Calculated properties

With PBE+U, we obtain for zinc-blende cobalt(II) oxide a largest atomic magnetic moment of 2.40 μB, a magnetization of 0.00 T and an energy by which FM order is favored over the best competing order of -103 meV per magnetic atom. Experiment gives CoO (NaCl type, Fm-3m) an ordered moment of 3.8 μB (for Co, extrapolated to 0 K).
With r²SCAN, we obtain for Ag2SrTa2O7 in C2/m an enthalpy of formation of -2.48 eV per atom.
With r²SCAN, we obtain for hexagonal Er$_3$NiGa$_3$Si$_2$ (erbium nickel gallium silicide) in P-62m, #189 (remark: 4f moments left out) a magnetic moment of 0.00 μB/atom.
Calculations on orthorhombic LiBaNbSe$_4$ (lithium barium niobium selenide) in I222, #23 with r2SCANh yield a computed E$_{gap}$ of 2.24 eV.
Calculations on La(CN2)Cl in P21/m with r²SCAN yield a V/N of 16.1 Å3/atom. Measurements on it find a volume of 15.92 Å³/atom (diffraction).
Calculations on trigonal HfMnSb$_2$ (hafnium manganese antimonide) in P-3m1, #164 with r²SCAN yield a V/N of 23.4 Å3/atom.
Calculations on monoclinic PtBr$_2$ (platinum(II) bromide) in C2/m, #12 with HSE yield a computed E$_{gap}$ of 1.99 eV.
With r2SCAN+rVV10, we obtain for orthorhombic Rb$_3$VSe$_4$ (rubidium vanadium selenide) in Pnma, #62 a shear modulus G of 8 GPa and a Young modulus of 22 GPa.
Calculations on orthorhombic Na$_2$PtGe (sodium platinum germanide) in Cmcm, #63 with r²SCAN yield a magnetic moment of 0.00 μB/atom.
With r2SCAN+D4, we obtain for rhombohedral P$_2$Br$_3$Cl$_4$ in R3, #146 a computed E$_{gap}$ of 2.39 eV.
With r²SCAN, we obtain for tetragonal Ba-Ga-Sn-Bi compound BaGaSnBi in I4/mmm, #139 a V/N of 32.1 Å3/atom.
With r²SCAN, we obtain for monoclinic CuNiF$_4$ (copper nickel fluoride) in P2$_1$/c, #14 a largest atomic magnetic moment of 1.70 μB, a magnetization of 0.19 T and an energy by which FM order is favored over the best competing order of -17 meV per magnetic atom.
Calculations on cubic Li$_4$SiO$_4$ (lithium orthosilicate) in P-43n, #218 with PBE0 yield an enthalpy of formation of -2.39 eV per atom. When Li4SiO4 (P21/m) is measured, the formation enthalpy is -2.6621 eV/atom (298 K, crystalline, from the elements).
Calculations on orthorhombic WO$_3$ (tungsten trioxide) in P2$_1$2$_1$2$_1$, #19 with r2SCAN+D4 yield an enthalpy of formation of -2.27 eV per atom. Experimentally, WO3 (P21/c) has a formation enthalpy of -843.4 kJ/mol, or -2.185 eV/atom.
Calculations on tetragonal MgS (magnesium sulfide) in P4$_2$/mnm, #136 with r2SCANh yield a computed E$_{gap}$ of 4.66 eV.
Calculations on Al5Cu2Ce in Immm with r²SCAN (remark: the magnetic order is undecided) yield a largest atomic magnetic moment of 0.96 μB, a magnetization of 0.08 T, a spin polarization ratio at the Fermi energy (absolute value) of 3 % and an energy by which FM order is favored over the best competing order of 0.0 meV per magnetic atom.
With r²SCAN, we obtain for Ce10Co2Si5 in I422 a mass density of 6.71 g/cm³, an E$_{coh}$ per atom of 4.74 eV per atom and a total density of states (TDOS) at E$_F$ of 0.83 per eV per atom.
Calculations on monoclinic Gd$_2$CoGe$_2$ (gadolinium cobalt germanide) in C2/m, #12 with r²SCAN yield a largest atomic magnetic moment of 7.27 μB, a magnetization of 1.57 T, a spin polarization ratio at the Fermi energy (absolute value) of 44 % and an energy by which FM order is favored over the best competing order of -22 meV per magnetic atom.
With HSE, we obtain for chalcopyrite LiInTe2 in I-42d a computed smallest direct band-gap energy E$_g$,dir of 2.26 eV. As measured, LiInTe2 (I-42d) has a band gap of 1.46 eV (chalcopyrite).
With r²SCAN, we obtain for cubic Sc-Pb compound Sc$_3$Pb in Pm-3m, #221 a mass density of 6.01 g/cm³, an energy relative to competing phases of 10 meV per atom, an E$_{coh}$ per atom of 4.11 eV per atom and a total density of states (TDOS) at E$_F$ of 0.61 per eV per atom.
With r2SCAN+rVV10, we obtain for trigonal Tl$_2$NbVCl$_6$ (thallium niobium vanadium chloride) in P-3m1, #164 a magnetic moment of 0.00 μB/atom.
With r²SCAN, we obtain for orthorhombic SrLuScO$_4$ (strontium lutetium scandium oxide) in Cmc2$_1$, #36 a magnetic moment of 0.00 μB/atom.
Calculations on tetragonal Mo-Pt-Al compound MoPtAl$_6$ in P4/nmm, #129 with r²SCAN yield an enthalpy of formation of -0.23 eV per atom.
Calculations on cubic Ti-Be compound TiBe in Pm-3m, #221 with r²SCAN yield a mass density of 3.76 g/cm³, an energy relative to competing phases of 27 meV per atom, an E$_{coh}$ per atom of 4.40 eV per atom and a total density of states (TDOS) at E$_F$ of 0.24 per eV per atom.